Q: What does MVS give for MgAlInGeO6 (R3) (on the lattice of MgAlInSnO6)?
A: The calculated electronic band gap is 3.68 eV.

Task: estimate the evGW@r²SCAN result for Rb2KAg3Sb2 (R-3m, rhombohedral) (+2% isotropic strain within the (10-10) plane).
Answer: calculated electronic band gap 2.13 eV

Task: estimate the r²SCAN+rVV10 result for ZrSn2Te6 (P-31c, trigonal).
Answer: calculated electronic band gap 0.00 eV

Task: estimate the rMS-RPBEl result for Rb2SBr4 (I4/mmm) (+1.5% shear strain between [100] and [001]).
Answer: calculated electronic band gap 2.37 eV

Task: estimate the MGGAC result for V5MnFe4 (P4/mmm, tetragonal) (+1.5% isotropic strain within the (001) plane) (remark: doubtful).
Answer: calculated electronic band gap 0.00 eV

Task: estimate the DFT-HSE06 result for In2CaF4 (I4/mmm, tetragonal).
Answer: calculated electronic band gap 1.82 eV

Task: estimate the HISS result for MnFe (P6mm).
Answer: calculated electronic band gap 0.00 eV

Task: estimate the DD-r²SCANH result for Xe (xenon) (P63/mmc, hexagonal) (P = 2 GPa).
Answer: calculated electronic band gap 9.41 eV
When Xe (Fm-3m) at ambient pressure is measured, the band gap is 9.33 eV (limit of the j=3/2 exciton series).

Q: What does DFT (LDA) give for Ge3Bi2Se6 (R3m, rhombohedral)?
A: The calculated electronic band gap is 0.00 eV.

Task: estimate the DFT-HSE06 result for Ca2Ru2Zn (Immm, orthorhombic).
Answer: calculated electronic band gap 0.00 eV

Q: What does DFT-HSE06 give for BaPd2Sb2 (I4/mmm) (+3.6% uniaxial strain along [100])?
A: The calculated electronic band gap is 0.00 eV.

Q: What does DFT-PBEsol give for Pd2PtC2 (C2)?
A: The calculated electronic band gap is 0.00 eV.